Within PBE, indium lithium oxide (InLi7O4) (space group Pmmm) is found to have a mass density of 2.719 g/cm^3, an average distance from each atom to its closest neighbor of 1.915 Å, a unit-cell edge length a of 3.091 Å, a b of 6.272 Å, a lattice parameter c of 7.163 Å and an avg. NN distance at the Li site (2 neighbors) of 1.925 Å. Within PBE, Ga2CS (space group P3m1) is found to have a mass density of 4.505 g/cm^3, a unit-cell edge length a of 3.537 Å and a lattice parameter c of 6.243 Å. Ca2OS (space group P4/mmm) was studied in PBEsol, where its mass density equals 2.891 g/cm^3, its average distance from each atom to its closest neighbor equals 2.639 Å, its unit-cell edge length a equals 3.732 Å, its lattice parameter c equals 5.287 Å and its avg. NN distance at the Ca site (6 neighbors) equals 2.641 Å. Ga2O3 (gallium oxide) (space group Cc) was studied in LDA, where its mass density equals 4.796 g/cm^3, its average distance from each atom to its closest neighbor equals 1.835 Å, its unit-cell edge length a equals 9.463 Å, its b equals 5.833 Å, its lattice parameter c equals 5.202 Å and its lattice angle β of the conventional cell equals 115.3 °. Experimentally, Ga2O3 (α, R-3c) has a density of 6.44 g/cm³ (X-ray density). Within rev-vdW-DF2, rock-salt ZnO (space group Fm-3m) is found to have a mass density of 6.764 g/cm^3, an average distance from each atom to its closest neighbor of 2.154 Å, a unit-cell edge length a of 4.307 Å and a minimum Zn–neighbor distance d_min of 2.154 Å. In experiments on it, the density is 6.91 g/cm³ (rock salt) and a = 4.275 Å (rocksalt, high-pressure phase, X-ray diffraction). rubidium yttrium cadmium nitride (RbYCdN2) (space group Pm) was studied in PBEsol, where its mass density equals 4.384 g/cm^3 and its average distance from each atom to its closest neighbor equals 2.341 Å. Within PBE, zinc magnesium oxide (ZnMgO2) (space group P4/nmm) is found to have a mass density of 3.428 g/cm^3, an average distance from each atom to its closest neighbor of 2.061 Å, a unit-cell edge length a of 2.914 Å and an avg. NN distance at the Zn site (5 neighbors) of 2.106 Å. BrK4P (space group R-3m) was studied in PBEsol, where its mass density equals 1.871 g/cm^3, its average distance from each atom to its closest neighbor equals 3.200 Å, its unit-cell edge length a equals 5.566 Å, its lattice parameter c equals 26.52 Å and its avg. NN distance at the Br site (8 neighbors) equals 3.552 Å. cesium lead tin bromide (Cs2PbSnBr6) (space group Fm-3m) (uniaxial strain ε = +0.8% along [001]) was studied in r2SCAN, where its mass density equals 4.345 g/cm^3, its average distance from each atom to its closest neighbor equals 3.169 Å, its min. Cs–1NN distance equals 4.155 Å, its longest Cs–X distance (X = first-shell neighbor) equals 4.174 Å and its avg. transverse strain ε_T equals -0.098 %. Within PBEsol, monoclinic hafnium oxide (space group P21/c) is found to have a mass density of 10.20 g/cm^3, an average distance from each atom to its closest neighbor of 2.071 Å, a unit-cell edge length a of 5.096 Å, a b of 5.177 Å, a lattice parameter c of 5.271 Å and a lattice angle β of the conventional cell of 99.62 °. Experimentally, it has a density of 10.108 g/cm³ (monoclinic, baddeleyite type, 298 K, X-ray density) and a = 5.117, b = 5.175, c = 5.291 Å (on the paper's own axes). SSeZn2 (space group R3m) was studied in PBEsol, where its mass density equals 4.849 g/cm^3, its average distance from each atom to its closest neighbor equals 2.347 Å, its unit-cell edge length a equals 3.881 Å, its lattice parameter c equals 19.04 Å and its minimum Zn–neighbor distance d_min equals 2.314 Å. Within r2SCAN+D3(BJ), Hf4ZrS2Se8 (space group P3m1) is found to have a mass density of 6.733 g/cm^3, an average distance from each atom to its closest neighbor of 2.646 Å, a unit-cell edge length a of 3.733 Å, a lattice parameter c of 30.68 Å and an avg. NN distance at the Zr site (6 neighbors) of 2.678 Å. Within r2SCAN+rVV10, niobium tungsten hafnium selenide (NbW2HfSe8) (space group Pmm2) is found to have a mass density of 7.962 g/cm^3, an average distance from each atom to its closest neighbor of 2.561 Å, a unit-cell edge length a of 3.416 Å, a b of 13.01 Å, a lattice parameter c of 5.966 Å and an avg. NN distance at the Hf site (6 neighbors) of 2.640 Å. tungsten zirconium telluride (WZr3Te8) (space group P-6m2) was studied in rVV10, where its mass density equals 6.724 g/cm^3, its average distance from each atom to its closest neighbor equals 2.905 Å, its unit-cell edge length a equals 3.871 Å, its lattice parameter c equals 28.13 Å and its avg. NN distance at the Zr site (6 neighbors) equals 2.932 Å. Within PBEsol, LiMg2Co3O8 (space group R3m) is found to have a mass density of 4.502 g/cm^3, an average distance from each atom to its closest neighbor of 1.889 Å, a unit-cell edge length a of 5.699 Å, a lattice parameter c of 14.17 Å and an avg. NN distance at the Co site (6 neighbors) of 1.884 Å. Within PBE, niobium zirconium titanium oxide (NbZr2TiO8) (space group P-4m2) is found to have a mass density of 5.674 g/cm^3, an average distance from each atom to its closest neighbor of 2.023 Å, a unit-cell edge length a of 3.557 Å, a lattice parameter c of 10.44 Å and an avg. NN distance at the Nb site (4 neighbors) of 2.007 Å. BiFeO6PbSr (space group F-43m) was studied in PBEsol (remark: not the ground state), where its mass density equals 8.110 g/cm^3, its average distance from each atom to its closest neighbor equals 2.099 Å, its unit-cell edge length a equals 8.128 Å and its avg. NN distance at the Pb site (12 neighbors) equals 2.879 Å. FeSi-type rhodium germanide was studied in PBEsol, where its mass density equals 10.25 g/cm^3, its average distance from each atom to its closest neighbor equals 2.460 Å, its unit-cell edge length a equals 4.845 Å and its avg. NN distance at the Rh site (4 neighbors) equals 2.484 Å. When RhGe (P213) is measured, a = 4.859 Å (295 K, powder X-ray diffraction). When RhGe (Pnma) is measured, the density is 9.7 g/cm³ (calculated from X-ray cell). Within PBEsol, B2 MnV is found to have a mass density of 7.702 g/cm^3, an average distance from each atom to its closest neighbor of 2.457 Å, a unit-cell edge length a of 2.837 Å and an avg. NN distance at the Mn site (8 neighbors) of 2.457 Å. Measurements on it find a = 2.9 Å (diffraction). Within PBE, HfC (hafnium carbide) (space group P63/mmc) is found to have a mass density of 10.64 g/cm^3, an average distance from each atom to its closest neighbor of 2.222 Å, a unit-cell edge length a of 3.849 Å, a lattice parameter c of 4.634 Å and an avg. NN distance at the Hf site (4 neighbors) of 2.246 Å. Measurements on HfC (Fm-3m) find a density of 12.6 g/cm³ (theoretical density). Within PBE, scandium bismuth oxide (ScBi3O6) (space group P-3m1) is found to have a mass density of 7.710 g/cm^3, an average distance from each atom to its closest neighbor of 2.296 Å, a unit-cell edge length a of 3.800 Å, a lattice parameter c of 13.22 Å and a mean first-shell distance at the Bi site of 2.362 Å. zinc-blende gallium arsenide (space group F-43m) (-2.4% (001) biaxial strain) was studied in PBE, where its mass density equals 5.208 g/cm^3, its average distance from each atom to its closest neighbor equals 2.466 Å, its min. Ga–1NN distance equals 2.466 Å, its longest Ga–X distance (X = first-shell neighbor) equals 2.466 Å and its ε_zz (z normal to the (001) plane) equals 1.993 %. Measurements on unstrained GaAs (F-43m) find a density of 5.31 g/cm³ (crystalline). Within PBE+D3(BJ), S2SeSn2Te (space group P3m1) (P3m1 ordered phase, 10% dissimilar pairs) is found to have a mass density of 5.611 g/cm^3, an average distance from each atom to its closest neighbor of 2.699 Å, a unit-cell edge length a of 3.799 Å and a lattice parameter c of 24.06 Å. MnP-type palladium monogermanide was studied in PBEsol, where its mass density equals 9.403 g/cm^3, its average distance from each atom to its closest neighbor equals 2.484 Å, its unit-cell edge length a equals 5.709 Å, its b equals 3.574 Å, its lattice parameter c equals 6.198 Å and its avg. NN distance at the Pd site (10 neighbors) equals 2.719 Å. When it is measured, a = 5.782, b = 3.481, c = 6.259 Å (diffraction, on the paper's own axes). PbCdS2 (space group Cm) was studied in rev-vdW-DF2, where its mass density equals 6.684 g/cm^3, its average distance from each atom to its closest neighbor equals 2.689 Å, its unit-cell edge length a equals 11.76 Å, its b equals 3.932 Å, its lattice parameter c equals 4.126 Å and its lattice angle β of the conventional cell equals 90.11 °. Within PBE, GeO4Si (space group Pmmm) is found to have a mass density of 5.126 g/cm^3, an average distance from each atom to its closest neighbor of 1.831 Å, a unit-cell edge length a of 2.799 Å, a b of 6.166 Å, a lattice parameter c of 6.183 Å and an avg. NN distance at the Ge site (6 neighbors) of 1.881 Å. lead hafnium titanium oxide (Pb2HfTiO6) (space group Amm2) was studied in PBEsol, where its mass density equals 9.247 g/cm^3, its average distance from each atom to its closest neighbor equals 2.041 Å, its unit-cell edge length a equals 4.018 Å, its b equals 7.986 Å, its lattice parameter c equals 8.247 Å and its avg. NN distance at the Hf site (6 neighbors) equals 2.069 Å. Within PBE, Zr2Zn intermetallic (space group I4/mmm) is found to have a mass density of 6.678 g/cm^3, an average distance from each atom to its closest neighbor of 2.933 Å, a unit-cell edge length a of 3.288 Å, a lattice parameter c of 11.40 Å and an avg. NN distance at the Zr site (12 neighbors) of 3.123 Å. In experiments on Zr2Zn (I4/mmm), a = 3.3, c = 11.26 Å (MoSi2 type). Within PBE, Mg2ScV intermetallic (space group Pmmm) (AFM, alternating (010) planes) is found to have a mass density of 2.907 g/cm^3 and an average distance from each atom to its closest neighbor of 2.925 Å. Within PBEsol, Al3BN6Sc2 (space group Cm) is found to have a mass density of 3.272 g/cm^3, an average distance from each atom to its closest neighbor of 1.773 Å, a unit-cell edge length a of 5.383 Å, a b of 9.286 Å, a lattice parameter c of 5.633 Å and a lattice angle β of the conventional cell of 106.7 °. Within PBE, In3GaSb4 (space group P-43m) is found to have a mass density of 5.368 g/cm^3, an average distance from each atom to its closest neighbor of 2.780 Å, a unit-cell edge length a of 6.533 Å and an avg. NN distance at the Sb site (4 neighbors) of 2.830 Å. Ga2AlN3 (space group P3m1) was studied in LDA, where its mass density equals 5.328 g/cm^3, its average distance from each atom to its closest neighbor equals 1.904 Å, its unit-cell edge length a equals 3.129 Å, its lattice parameter c equals 7.661 Å and its avg. NN distance at the N site (4 neighbors) equals 1.916 Å.